Q: What does GGA-PBEsol give for Pt4WNb3Si4 (space group Pm, monoclinic)?
A: The density of states within about 0.4 eV of the Fermi level is 0.566 states/eV per atom.

Task: estimate the GGA-PBEsol result for 4H-SiC (space group P63mc, hexagonal) (+2% biaxial strain in the (0001) plane) (remark: doubtful: the result may have an error that comes from the set-up or the analysis).
Answer: mean electron effective mass 0.34 electron masses
As measured, unstrained SiC (4H, P63mc) has an electron mass of 0.36 m_e (300 K).

Q: What does MACE-MPA-0 (machine-learned potential) give for PdCo2Ru2Si10 (space group R3m, rhombohedral)?
A: The lowest optical phonon at the zone centre (negative if imaginary) is 44.89 cm⁻¹.

Q: What does HSE06@PBE give for Zn2SSe (space group P3m1, trigonal) (+3% biaxial strain in the (0001) plane, other dimensions held)?
A: The calculated smallest direct gap is 2.361 eV.

Task: estimate the MACE-MPA-0+D3(BJ) (machine-learned potential) result for Zn3Hg3SeTe5 (space group P3m1, trigonal).
Answer: lowest optical phonon at the zone centre (negative if imaginary) 17.79 cm⁻¹

Task: estimate the PBEsol+U result for Mn3Cd2O8 (space group C2/m, monoclinic) (-1.5% biaxial strain in the (010) plane).
Answer: net magnetic moment 0.69 μB per atom

Q: What does SevenNet-l3i5 (machine-learned potential) give for SnHgPt6 (space group R-3m, rhombohedral)?
A: The volume is 17.0 Å³ per atom.

Task: estimate the GGA-PBEsol result for CoTiSi (space group Pnma, orthorhombic).
Answer: lattice constant a 6.050 Å, lattice constant b 3.672 Å, lattice constant c 6.809 Å, density 5.923 g/cm³ and mean distance to the nearest neighbour 2.368 Å
In experiments on it, a = 6.1 Å (powder, Guinier X-ray diffraction, on the paper's own axes).

Task: estimate the optB88-vdW result for low clinoenstatite MgSiO3 (+3.38% shear strain between [010] and [001]).
Answer: calculated band gap 4.70 eV
Experiment gives unstrained MgSiO3 (enstatite, Pbca) a band gap of 8.8 eV (300 K, normal-incidence specular reflectance).

Task: estimate the BLYP result for LaAuAl3 (space group I4mm) (at 6 GPa).
Answer: lowest optical phonon at the zone centre (negative if imaginary) 73.68 cm⁻¹

Task: estimate the DFT-LDA result for SnBaO2 (space group P4/nmm, tetragonal).
Answer: hole mass (harmonic mean over directions) 1.719 m_e

Task: estimate the r²SCAN result for TiZr2HfO8 (space group Cm, monoclinic) (-2.4% uniaxial strain along [100]).
Answer: lattice constant a 10.82 Å, lattice constant b 3.978 Å, lattice constant c 7.927 Å, density 5.539 g/cm³, mean distance to the nearest neighbour 2.009 Å and shortest distance from Ti to its first shell of neighbours 1.937 Å

Task: estimate the CHGNet 0.3.0 (machine-learned potential) result for PdTe2 (space group P-3m1) (at 8 GPa).
Answer: volume 22.9 Å³ per atom
In experiments on PdTe2 (P-3m1) at ambient pressure, the volume is 23.90 Å³/atom (113 K, diffraction).

Task: estimate the MACE-MPA-0+D3(BJ) (machine-learned potential) result for HfAl2PbO6 (space group R32, rhombohedral).
Answer: volume 10.6 Å³ per atom

Q: What does DFT-LDA give for SrRuO3 (space group Pm-3m) (on the lattice of SrHfO3)?
A: The density of states within about 0.2 eV of the Fermi level is 0.687 states/eV per atom, the spin polarisation near the Fermi level is 12.78 % and the largest spin moment on one atom is 1.095 μB.
Experimentally, unstrained SrRuO3 (perovskite, Pnma) has an ordered moment of 1.4 μB (for Ru, neutron diffraction).

Q: What does DFT-LDA give for SnSi7 (space group Pmm2)?
A: The bulk modulus is 88 GPa.